1. FeNbO4 [Cmmm]: PBEsol+U largest spin moment on one atom 4.279 μB
2. D03 AlFe3: PBEsol largest spin moment on one atom 2.300 μB [measured: ordered moment 1.5 μB (for Fe)]
3. BrClNi [R3m], sheet, layer number N = 1: r²SCAN largest spin moment on one atom 1.535 μB
4. Co2Fe3 [Fmmm]: PBEsol largest spin moment on one atom 2.484 μB